First-principles data

At the hybrid DFT (HSE06) level, Ca2MgMoO6 [P2_1/c] shows a calculated VBM–CBM gap of 3.94 eV.
According to hybrid DFT (HSE06), Hg13In4As12Se36 [C2] has a calculated VBM–CBM gap of 2.24 eV.
According to hybrid DFT (HSE06), KSb5S8 [Pc] has a calculated VBM–CBM gap of 2.20 eV. In the lab, KSb5S8 (Pc) shows an optical gap of 1.82 eV (crystalline).
At the hybrid DFT (HSE06) level, CdSiP2 [P4_12_12] shows a calculated VBM–CBM gap of 1.91 eV. Measurements on CdSiP2 (I-42d) find a band gap of 2.2 eV.
At the hybrid DFT (HSE06) level, Cs4In3AlSi2P8 [P222] shows a calculated VBM–CBM gap of 2.31 eV.
According to G0W0 with spin-orbit coupling, Zn4GaAlAs2Se4 [Pmm2] has a calculated VBM–CBM gap of 2.32 eV.
At the DFT (r2SCAN) level, ZrBe2 [I4_1/amd] shows a calculated VBM–CBM gap of 0.00 eV.
At the hybrid DFT (HSE06) level, BaTb2O4 [C2/m] (remark: 4f levels left out) shows a calculated VBM–CBM gap of 4.61 eV.
According to hybrid DFT (HSE06), Be2SiC2 [P4_2/nmc] has a calculated VBM–CBM gap of 1.70 eV.
At the HSE06+D3 level, IrRe7Te8Se8Cl32 [P1] shows a calculated VBM–CBM gap of 2.02 eV.
At the GW (G₀W₀@r²SCAN) level, V2MoO8 [Cmm2] (start: r²SCAN) shows a calculated VBM–CBM gap of 2.19 eV.
At the hybrid DFT (HSE06) level, LiZn2InSe4 [Pmn2_1] shows a calculated VBM–CBM gap of 2.46 eV.
At the PBE0 level, Ba2Ca(BO3)2 [C2/m] shows a calculated VBM–CBM gap of 6.59 eV.
At the r²SCAN+rVV10 level, PdF4 [Fdd2] shows a calculated VBM–CBM gap of 1.30 eV.
According to r²SCANh, rock-salt CdS [Fm-3m] has a calculated VBM–CBM gap of 1.33 eV. In experiments on CdS (P63mc), the band gap is 2.42 eV.
At the hybrid DFT (HSE06) level, Bi2Al4O9 [Pbam] shows a calculated VBM–CBM gap of 4.19 eV.
At the hybrid DFT (HSE06) level, PbZn31Te32 [P-43m] shows a calculated VBM–CBM gap of 1.58 eV.
According to DFT (r2SCAN), TiTa8N [P4/nmm] has a calculated VBM–CBM gap of 0.00 eV.
At the hybrid DFT (HSE06) level, TlScSiS4 [C2/m] shows a calculated VBM–CBM gap of 2.89 eV.
At the HSEsol level, Cu16Zn7InSn8PTe7Se24 [Cm] shows a calculated VBM–CBM gap of 0.50 eV.
According to DFT (r2SCAN), Cu24Al7Sb [Amm2] has a calculated VBM–CBM gap of 0.00 eV.
According to DD-r²SCANH, olivine-type LiScSiO4 has a calculated VBM–CBM gap of 8.38 eV.
At the hybrid DFT (HSE06) level, PbZr2O6 [Pbca] shows a calculated VBM–CBM gap of 2.21 eV.
At the hybrid DFT (HSE06) level, TiTaO3N [P2_1/c] shows a calculated VBM–CBM gap of 3.26 eV.
At the G0W0 with spin-orbit coupling level, SeO2 [P2_12_12_1] shows a calculated VBM–CBM gap of 5.49 eV.
At the DFT (r2SCAN) level, La4IrIn12 [Im-3m] shows a calculated VBM–CBM gap of 0.00 eV.
According to DD-r²SCANH with spin-orbit coupling, LiGeB6 [Cmce] has a calculated VBM–CBM gap of 2.75 eV.
According to DFT (r2SCAN), Sn2Nb2O7 [C2/c] has a calculated VBM–CBM gap of 2.32 eV. Measurements on Sn2Nb2O7 (pyrochlore, cubic, Fd-3m) find a band gap of 2.22 eV (powder, UV-vis diffuse reflectance).
At the DFT (r2SCAN) level, InAlP2 [Pna2_1] shows a calculated VBM–CBM gap of 2.12 eV. When Al0.5In0.5P (alloy, F-43m) is measured, the smallest direct gap is 2.69 eV (film, 5 K).
According to hybrid DFT (HSE06), InGaN2 [I-42d] has a calculated VBM–CBM gap of 1.50 eV. In the lab, In0.5Ga0.5N (alloy, wurtzite, P63mc) shows a band gap of 1.75 eV (film, 295 K, optical absorption).
At the r²SCAN+U level, CeP2O7 [P212121] shows a calculated VBM–CBM gap of 1.96 eV.
According to DD-r²SCANH with spin-orbit coupling, Sc3SbS6 [P-3] has a calculated VBM–CBM gap of 2.20 eV.